As measured, unstrained SrIn2O4 (Pnma) has a volume of 13.10 Å³/atom (diffraction).
Task: estimate the PBEsol result for strontium indate (SrIn<sub>2</sub>O<sub>4</sub>) [Pnma] (-0.8% (001) biaxial strain).
Answer: volume per atom 13 Å³ per atom

Q: What does LDA give for CsK2InCl4 [P2/m, #10] (on the lattice of RbK2InCl4)?
A: The calculated electronic band gap is 3.0 eV.